Simulation summary

Th3P4-type Zr3N4, +2% biaxial strain parallel to (001)
functional: PBEsol
calculated bandgap energy: 0.44 eV
lab value: unstrained Zr3N4 (cubic Th3P4 type, I-43d): band gap 1.6 eV (direct; spectroscopy combined with theory, soft X-ray spectroscopy)

magnetite (Fe3O4), -1.5% [001] uniaxial strain
functional: HSE06
calculated bandgap energy: 0.00 eV

LaBiAl2O6 (Imm2), -1.5% uniaxial strain along [100]
functional: HSE06
calculated bandgap energy: 4.76 eV

SrCaPtAg (C2)
functional: r²SCAN+D3(BJ)
calculated bandgap energy: 0.00 eV

tetragonal In2SbSe (P4/mmm, tetragonal), same cell size and shape as In2SbTe
functional: r2SCAN
calculated bandgap energy: 0.00 eV

rhombohedral Ti2Ge5C7 (R3m, rhombohedral)
functional: PBEsol
calculated bandgap energy: 0.84 eV

trigonal GaAl2BAs4 (P3m1, trigonal), same cell size and shape as GaAl2BP4
functional: HSE06
calculated bandgap energy: 1.02 eV

monoclinic BaMgYWO6 (Cm, monoclinic)
functional: HSE06
calculated bandgap energy: 0.00 eV

tetragonal Zr4CdGa (I422, tetragonal)
functional: LDA
calculated bandgap energy: 0.00 eV

trigonal TiPb2O6 (P-31m, trigonal)
functional: r²SCANh
calculated bandgap energy: 2.21 eV

wurtzite GaP, under 0.5 GPa
functional: GW (G0W0 from PBE)
calculated bandgap energy: 2.04 eV
lab value: GaP (P63mc): band gap 2.19 eV (nanostructure, film, 10 K, photoluminescence excitation)

monoclinic Nb2O3 (C2/c, monoclinic)
functional: HSE06
calculated bandgap energy: 0.00 eV

orthorhombic AgAuIn2 (Amm2, orthorhombic), same cell size and shape as AgZnIn2
functional: HSE06
calculated bandgap energy: 0.00 eV

cubic Rb2MgCdF6 (Fm-3m, cubic)
functional: HSE06
calculated bandgap energy: 7.14 eV

HfPt2Au (P4/mmm), on the lattice of HfPt2Ni
functional: r2SCAN
calculated bandgap energy: 0.00 eV

GaAl2N3 (I4/mmm), -2.4% biaxial strain in the (001) plane
functional: HSE06
calculated bandgap energy: 3.98 eV
lab value: GaAl2N3 (alloy, P63mc): band gap 4.87 eV (film, optical transmittance and reflectance)